Simulation summary

crystal & space group & case & theory & remark & result & measured \\
\hline
SrCu4Sn2 & I4/mcm, #140 & +2.4% isotropic strain within the (001) plane & HSE12s & - & density of states within about 0.4 eV of the Fermi energy 0.259 states/eV per atom; average in-plane stress (σ_xx + σ_yy)/2 (tensile > 0) 3.271 GPa & - \\
C6H14N2 & P21/c, #14 & +2.25% isotropic strain within the (001) plane & HSE06+D3 & - & average electron effective mass 1.37 mₑ & - \\
MgZnCu2N & P4/mmm, #123 & - & TPSS & - & theoretical E_gap 0.0 eV & - \\
Mg2Mn2S3Te & Cm, #8 & parallel spins & MS1 & - & largest on-site spin moment 4.471 μ_B & - \\
CaPbSn2O6 & P4/mmm, #123 & - & r²SCAN & - & cell volume per atom 13 A^3/atom & - \\
Y6WO12 & R-3 & - & r²SCAN & - & cell volume per atom 14 A^3/atom & volume 13.45 Å³/atom (diffraction) \\
CoCu2Al4 & C2/m & - & PBEsol & - & density of states within about 0.2 eV of the Fermi energy 0.505 states/eV per atom & - \\
Ti2Mn2VNiAl2 & P-4m2, #115 & - & r²SCAN & - & crystal density 5.442 g cm⁻³; avg. NN distance r_NN 2.613 Å; a-axis lattice constant 4.288 Å; c-axis lattice parameter 6.127 Å; average Ni-site bond length (8 nearest neighbors) 2.610 Å & - \\
KCN & R3m, #160 & under 20 GPa & TPSS & - & average electron effective mass 0.65 mₑ & - \\
SrSnO3 & Imma & at 7.5 GPa & PBEsol & - & cell volume per atom 13 A^3/atom & SrSnO3 (Pnma) at ambient pressure: volume 13.13 Å³/atom (diffraction) \\
Ge4SeTe3 & Pm, #6 & under 4 GPa & r²SCAN & - & cell volume per atom 25 A^3/atom & - \\
Bi3Sb2Se2 & C2/m, #12 & at the lattice parameters of Bi3Sb2Te2 & BEEF-vdW & - & density of states within about 0.2 eV of the Fermi energy 0.418 states/eV per atom & - \\
infinite-layer YNiO2 & - & - & r²SCAN & doubtful & G_Hill 76.62 GPa; Young's modulus E in the Hill approximation 200.4 GPa; elastic stiffness c11 387.8 GPa; elastic stiffness c12 155.9 GPa; elastic stiffness c13 60.13 GPa; elastic stiffness c33 283.2 GPa & - \\
Nb4AlC2 & R-3m & - & HSE06 & - & density of states within about 0.2 eV of the Fermi energy 0.406 states/eV per atom & - \\
Mn3Sn & P63/mmc, #194 & - & rVV10 & - & cell volume per atom 14 A^3/atom & - \\
Ba4SrMgN2Bi2 & Cmmm, #65 & - & AM05 & - & formation energy from the elements -0.9 eV atom⁻¹ & - \\
NaGeP & P63mc, #186 & - & r²SCAN & - & cell volume per atom 21 A^3/atom & - \\
coesite (SiO2) & C2/c, #15 & +1.6% isotropic strain within the (010) plane & LDA & - & theoretical E_gap 5.6 eV & unstrained SiO2 (amorphous, fused silica): band gap 9.0 eV (298 K) \\
MgZn2O3 & P-3m1, #164 & +1.6% isotropic strain within the (0001) plane & PBEsol & - & strain energy 4.909 meV/atom; average in-plane stress (σ_xx + σ_yy)/2 (tensile > 0) 5.207 GPa & - \\
TaV8Mo & C2/m, #12 & - & r²SCAN & - & a-axis lattice constant 12.46 Å; lattice constant b 4.273 Å; c-axis lattice parameter 5.305 Å; crystal density 8.127 g cm⁻³; avg. NN distance r_NN 2.530 Å; β (conventional cell) 98.19 ° & - \\
V2AlO6 & C2/m & - & SevenNet-l3i5 (machine-learned potential) & doubtful: it relaxed to a cell whose proportions differ from the given one's by over 8%; without LO-TO splitting & maximum zone-center phonon frequency (no LO-TO splitting) 934 cm⁻¹ & - \\
PbMn2F6 & P-31m & - & SevenNet-l3i5 (machine-learned potential) & - & G_Hill 20.83 GPa; Young's modulus E in the Hill approximation 56.25 GPa; elastic stiffness c11 96.98 GPa; elastic stiffness c12 56.22 GPa; elastic stiffness c13 51.54 GPa; elastic stiffness c33 66.10 GPa & - \\
MgGa2O4 & Cmce, #64 & - & HSE06 & - & theoretical E_gap 3.8 eV & - \\
CrSn4C5 & P3m1, #156 & - & r²SCAN+SOC & - & net spin moment 0.2 μB per atom & - \\